With DFT (LDA), we obtain for Hf2 Rh1 Zr1 [P4/mmm, #123] (remark: doubtful) an average Fermi velocity of 3.226 10⁵ m/s. With DFT-HSE06, we obtain for L12 Ni3Fe [Pm-3m, #221] (-3% [110] uniaxial strain) a total magnetic moment per atom of 1.51 μB/atom. Experiment gives unstrained Ni3Fe (Cu3Au type, Pm-3m) a saturation moment per atom of 1.2 μB (0 K, ordered state). Calculations on Al1 As2 Ga1 In2 Sb2 [Pm, #6] with SG4 yield an E_form of -0.10 eV atom⁻¹. Calculations on Au2 Os1 Ru3 Sc6 [I4mm, #107] with DFT-PBEsol yield a DOS near E_F (about ±0.4 eV) of 0.430 states/eV per atom, a VRH shear modulus G of 65.51 GPa, an E_VRH of 171.2 GPa, a highest Γ-point phonon frequency of the simulation cell of 324.7 cm^-1, a mixing energy relative to Sc3Ru2Au and Sc3Os2Au in the P4/mmm structure of -1.023 meV/atom and a Poisson's ratio (Voigt–Reuss–Hill average) of 0.306. Calculations on Cu2 Ga2 La1 Zr1 [P-6m2, #187] with DFT-r2SCAN yield a room-temperature resistivity of 175.1 μΩ·cm. With HSE12s, we obtain for Nb2 Pd3 Pt1 [Pmm2, #25] a DOS near E_F (about ±0.2 eV) of 0.501 states/eV per atom. With rVV10, we obtain for O2 S2 Sb4 Se1 Te1 [Cm, #8] a calculated bandgap of 0.67 eV. Calculations on Al1 Cu2 Ni2 [I4/mmm, #139] with DFT-r2SCAN yield a lowest optical phonon frequency at Γ (imaginary shown as negative) of 164.2 cm^-1. Calculations on Fr2 Na6 Se1 Te3 [Fmm2, #42] with MN15-L yield a conduction-band effective mass of 0.25 mₑ. Calculations on Ag1 La1 Te2 [P-421m, #113] with MACE-MPA-0+D3(BJ) (machine-learned potential) yield a volume per atom of 31.5 Å³ per atom. Calculations on Ag1 I6 Na1 Sn2 [R3, #146] with DFT-r2SCAN yield a lowest optical phonon frequency at Γ (imaginary shown as negative) of 27.76 cm^-1. Calculations on nickel diselenide [P-3m1, #164] ((0001)-plane biaxial strain: +2.4%, cell clamped out of plane) with HSE06+D3(BJ) yield a DOS near E_F (about ±0.2 eV) of 0.361 states/eV per atom, an average Fermi velocity of 5.377 10⁵ m/s, an energy difference ΔE with respect to the unstrained lattice of 15.65 meV/atom and an average in-plane stress (tensile positive) of 5.895 GPa. With SCAN, we obtain for Cl6 Cu2 In1 Tl1 [R-3, #148] (P = 1 GPa) a calculated bandgap of 1.68 eV. Calculations on Ge1 P1 Ru2 Sc1 [I4mm, #107] with DFT-r2SCAN yield a volume per atom of 15.7 Å³ per atom. With DFT-r2SCAN, we obtain for scandium digermanide [Cmcm, #63] ((001) biaxial strain, ε = +2%) a volume per atom of 18.9 Å³ per atom. With HISS+SOC, we obtain for Al1 B1 N1 Sb1 [Pmm2, #25] a volume per atom of 14.1 Å³ per atom. Calculations on Cu1 F6 Pt1 [R-3, #148] (-2% [0001] uniaxial strain) with DFT-PBEsol (remark: without LO-TO splitting) yield a highest Γ-point phonon frequency of 561 cm^-1. Calculations on NbRhPb [F-43m] with DFT-HSE06 yield an E_form of -0.36 eV atom⁻¹. With DFT-r2SCAN, we obtain for Ca1 Cu2 Ni1 [R3m, #160] (remark: without LO-TO splitting) a highest Γ-point phonon frequency of 268 cm^-1. Calculations on ordered Mg0.25Cd0.75O [P-43m, #215] (-1.5% [110] uniaxial strain) with MACE-MPA-0+D3(BJ) (machine-learned potential) yield a lowest optical phonon frequency at Γ (imaginary shown as negative) of 70.58 cm^-1. Calculations on Au2ZnSiS4 [I-42m] with DFT-HSE06 yield a volume per atom of 20.6 Å³ per atom. With DFT-r2SCAN, we obtain for hexagonal MnCoGe [P63/mmc] (+0.8% biaxial strain in the (10-10) plane) a lowest optical phonon frequency at Γ (imaginary shown as negative) of -89.95 cm^-1. With DFT-r2SCAN, we obtain for In2 S2 Se1 [Imm2, #44] a hole effective mass (harmonic mean over directions) of 1.021 mₑ. Calculations on Ga2SeTe2 [R-3m] (on the lattice of Sb2SeTe2) with HSE03 yield a calculated bandgap of 0.00 eV. Experiment gives unstrained Ga2SeTe2 (defect zincblende, vacancies without long-range order, F-43m) a band gap of 1.27 eV (optical transmission and reflectance).